Calculated properties

Formula & Space group & System & Method & Remark & Work function [eV] & measured \\
\hline
orthorhombic CoW$_{2}$B$_{2}$ & Immm, no. 71 & (100) surface, 9.5 Å thick layer & RPBE & - & 4.39 & - \\
orthorhombic NiPdGeSi & Pmc2$_{1}$, no. 26 & (010) surface, 11.8 Å thick layer & GGA-PBEsol & - & 4.34 & - \\
half-Heusler ZnNiSb & - & (110) surface, 10.3 Å thick layer & GGA-PBE & - & 4.33 & - \\
orthorhombic AgW$_{2}$ & Fmmm, no. 69 & (001) surface, 6.9 Å thick layer & WC & - & 5.44 & - \\
ScCuSi & P-62m & (10-10) surface, 11.0 Å film & PW91 & - & 2.84 & - \\
ZrN & - & (10-10) film, about 8 Å thick & GGA-PBE & - & 3.26 & - \\
tantalum monoarsenide (TaAs) & - & film, in (100) orientation,, thickness ≈ 9 Å & HSEsol & - & 5.02 & - \\
Bi$_{3}$La & - & film, in (111) orientation,, thickness ~9 Å, Sn replacing the outermost Bi atoms & GGA-PBE & - & 3.60 & - \\
orthorhombic MoTa & Cmmm, no. 65 & (100) surface, 8.0 Å thick layer & GGA-PBEsol & - & 3.99 & - \\
CdI2-type iron dibromide & - & 2D form, 1-layer-thick film & DFT-LDA & - & 5.14 & - \\
tetragonal HfTi$_{2}$CN$_{2}$ & I4/mmm, no. 139 & (110) surface, 4.4 Å thick layer & r²SCAN & - & 2.59 & - \\
rhombohedral AlCuPBr & R3m, no. 160 & 2D form, 2L & DFT-LDA & doubtful & 4.60 & - \\
hexagonal MoNbN$_{2}$ & P6$_{3}$/mmc, no. 194 & (11$\bar{2}$0) surface, 5.8 Å thick layer & GGA-PBE & - & 3.84 & - \\
1T-VS2 & P-3m1 & sheet, 1 layer & rev-vdW-DF2 & - & 5.67 & - \\
C49 titanium disilicide & Cmcm, no. 63 & (001) surface, 7.1 Å thick layer & GGA-PBEsol & - & 4.48 & TiSi2 (Fddd): work function 4.53 eV (photoemission in ultrahigh vacuum) \\
monoclinic Fe$_{5}$Mn & P2/m, no. 10 & (100) surface, 4.8 Å thick layer & GGA-PBEsol & - & 4.24 & - \\